First-principles data

With HSE06+D3(BJ), we obtain for InGaS3 (Cmc21) a mean atomic volume of 21.5 A^3/atom.

With r2SCAN, we obtain for In4AuSb2As3 (Imm2, orthorhombic) a mean atomic volume of 30.0 A^3/atom.

Calculations on K2InI5 (C2, monoclinic) with PBEsol yield a mean atomic volume of 47.9 A^3/atom.

With r2SCAN, we obtain for Ni3GaSi2 (P6/mmm, hexagonal) a mean atomic volume of 12.9 A^3/atom.

With r2SCAN, we obtain for CaPtAgGe2 (I-4m2, tetragonal) a mean atomic volume of 19.5 A^3/atom.

Calculations on Hf2WNi (P4/mmm) with HSE06 yield a mean atomic volume of 17.3 A^3/atom.

Calculations on Pt3CuAl2 (P3m1, trigonal) (ε_biax = +2.4% in the (0001) plane) with r2SCAN yield a mean atomic volume of 15.1 A^3/atom.

Calculations on AuCu3-type YPd3 with PBEsol yield a mean atomic volume of 16.7 A^3/atom. When YPd3 (Pm-3m) is measured, the volume is 16.83 Å³/atom (diffraction).

Calculations on CsGaTe2 (P42/m, tetragonal) with LDA yield a mean atomic volume of 47.1 A^3/atom. In experiments on CsGaTe2 (C2/c), the volume is 38.40 Å³/atom (diffraction).

With r2SCAN+SOC, we obtain for MgCdInBi (Pmmm, orthorhombic) (-2.4% [001] uniaxial strain) a mean atomic volume of 25.4 A^3/atom.

With r2SCAN, we obtain for Pb6S5Se (C2/m, monoclinic) a mean atomic volume of 27.1 A^3/atom.

With HSE06, we obtain for PtMn3B2 (Fmm2) a mean atomic volume of 11.6 A^3/atom.

With PET-OMat-S (machine-learned potential), we obtain for LaAg2Au2 (Immm) a mean atomic volume of 22.2 A^3/atom.

Calculations on Pd7Sb (Fm-3m, cubic) with PBEsol yield a mean atomic volume of 15.2 A^3/atom.

Calculations on Cu3Al3SiSe8 (P-4, tetragonal) with r2SCAN+SOC yield a mean atomic volume of 22.3 A^3/atom.

With PBEsol, we obtain for InSn2 (I4/mmm, tetragonal) (remark: doubtful: it relaxed to a cell whose proportions differ from the given one's by over 8%) a mean atomic volume of 26.4 A^3/atom.